DFT results

## orthorhombic Ti3Sn2O10 [Cmm2]
r²SCAN+rVV10 results
vertical energy gap from the conduction band edge to the next band up: 0.48 eV
minimum energy spacing between the highest and second-highest valence bands near the band edge: 0.03 eV
minimum eigenvalue of the hole effective-mass tensor: 1.60 m₀
mh* along the heaviest direction: 3.33 m₀
splitting between the spin-up and spin-down valence band maxima: 0.00 eV
splitting between the top two valence bands at the VBM: 0.23 eV

## orthorhombic BaRu2Ge2 (111) [Fddd]
r2SCAN results
vacuum work function: 2.93 eV

## full-Heusler Fe2MnSi
r2SCAN results
maximum on-site magnetic moment: 2.75 Bohr magnetons
volume magnetization μ0M: 0.00 T
magnitude of the spin polarization at the Fermi level: 0.00 %
energetic preference for ferromagnetism over the lowest-lying alternative ordering: -49 meV per magnetic atom
experiment: saturation moment per atom 0.525 μB (magnetization)

## tetragonal ordered FeGa0.25Al0.75 [P4/mmm]
r2SCAN results
E_form: -0.22 eV/atom

## monoclinic Zr2RuGa3 (001) [Cm]
r2SCAN results
surface energy: 1.55 J/m²

## tetragonal Zn2OSe [I-42d]
HSE06 results
E_form: -1.10 eV/atom

## tetragonal HfZr4C4 [I4/m]
fully quasi-harmonic phonons in HSE06 (with r²SCAN's k-mesh correction) results
HSE06 fully quasi-harmonic mean linear CTE at 300 K: 5.3 ×10⁻⁶ K⁻¹

## orthorhombic KLi2BO3 [Pnma]
r2SCAN results
electronic dielectric permittivity εel (r2SCAN meta-GGA): 2.43

## monoclinic MgAg3Sn (20-1) [P2_1/m]
r2SCAN results
vacuum work function: 4.21 eV

## cubic NiO
Boltzmann equation in r²SCAN+U results
remark: without scattering by spins
κ_lat anisotropy ratio (max/min) at 300 K from BTE calculations using r2SCAN with a Hubbard U correction: 1.00
lattice thermal conductivity along the least conductive direction at 300 K (BTE, r2SCAN+U): 42.23 W m⁻¹ K⁻¹
average lattice thermal conductivity at 300 K from the Boltzmann transport equation with r2SCAN+U: 42.23 W m⁻¹ K⁻¹
average κ_lat (r2SCAN+U, 300 K, grain size 20 nm): 11.13 W m⁻¹ K⁻¹
experiment: thermal conductivity 20 W/(m K) (ceramic, 300 K, 11.5% porosity)

## type-I clathrate K4Si23 (211)
r2SCAN results
surface energy: 0.71 J/m²

## tetragonal RbGa3 [I-4m2]
r²SCAN+rVV10 results
B0: 40 GPa

## monoclinic ZnSc2O4 [C2/m]
r²SCANh results
electronic part of the relative permittivity (εel): 4.03
lowest Γ-point optical vibrational wavenumber: 85 cm-1
max. Gamma-point phonon frequency (incl. LO/TO splitting): 800 cm-1

## monoclinic CrP2O7 [P2_1/c]
r²SCAN+U results
B0: 84 GPa

## GeBrF3 [Cmc21], (113) surface
r²SCAN+rVV10 results
surface energy: 0.12 J/m²

## monoclinic LiAg6Cd [C2/m]
r2SCAN results
G: 26 GPa
Young's modulus: 71 GPa

## orthorhombic Dy2ZrS5 [Pnma]
r2SCAN results
G: 49 GPa
Young's modulus: 125 GPa

## Heusler ScNi2Sn [Fm-3m]
r2SCAN results
E_form: -0.53 eV/atom

## cubic RhSbSe [P2_13]
TASK results
calculated TASK band gap indirectness (E_dir − Eg): 0.36 eV

## triclinic Fe8O9 [P-1]
r²SCAN+U results
remark: without scattering by spins
κph,a (300 K, r2SCAN+U BTE): 3.95 W m⁻¹ K⁻¹
r2SCAN+U phonon thermal conductivity in the b direction at 300 K from the Boltzmann transport equation: 4.21 W m⁻¹ K⁻¹
c-axis lattice thermal conductivity at 300 K from the Boltzmann transport equation with r2SCAN+U: 4.00 W m⁻¹ K⁻¹
lattice thermal conductivity along the most conductive direction at 300 K (BTE, r2SCAN+U): 4.41 W m⁻¹ K⁻¹
κl,avg (300 K, isotopically pure, BTE, r²SCAN+U): 4.10 W m⁻¹ K⁻¹

## Zr2Ta2C3 [R-3m]
r2SCAN results
E_form: -0.87 eV/atom

## Heusler ErCu2In (331)
PBEsol results
vacuum work function: 3.53 eV

## tetragonal BaSrTi2O6 (110) [P4/mmm]
r2SCAN results
surface energy: 1.25 J/m²

## Pb2Ti3O8 [P21/m], no spin
r²SCANh results
E_form: -2.68 eV/atom

## Mn4Fe3Al [Fmmm], (001) surface
r2SCAN results
surface energy: 2.04 J/m²

## ZnIn2Te4 [I-4]
HSE06 results
volume: 34.4 A^3/atom

## orthorhombic GdAsTe [Pnma]
r2SCAN results
ρ: 7.67 g/cm3
decomposition energy (negative if stable): -41 meV/atom
crystal binding energy relative to isolated atoms: 4.40 eV/atom

## tetragonal Zr8ON4 [P-4m2]
r2SCAN results
calculated electronic band gap: 0.00 eV

## MgZrAl2 [P4/mmm]
r2SCAN results
E_form: -0.40 eV/atom

## orthorhombic Ni3Sn (121) [Pmmn], no spin
r2SCAN results
vacuum work function: 4.71 eV

## hexagonal Sc10Ga3Te3 [P-62m]
r²SCAN+rVV10 results
magnetic moment: 0.00 μB per atom

## monoclinic Zr5O2N5 [C2/m]
r2SCAN results
plasma energy ħω_p (r2SCAN): 2.83 eV
r2SCAN resistivity of a square wire of width 8 nm at 300 K: 41.4 μΩ-cm
phonon-limited resistivity at 77 K from the Ziman formula (r2SCAN): 4.70 μΩ-cm
Drude momentum relaxation time at T = 300 K calculated with r²SCAN: 10.5 fs
temperature coefficient of resistivity (TCR) due to electron-phonon scattering at 300 K, calculated with r2SCAN: 0.462 % per K
resistivity anisotropy ρ_max/ρ_min (r2SCAN): 8.45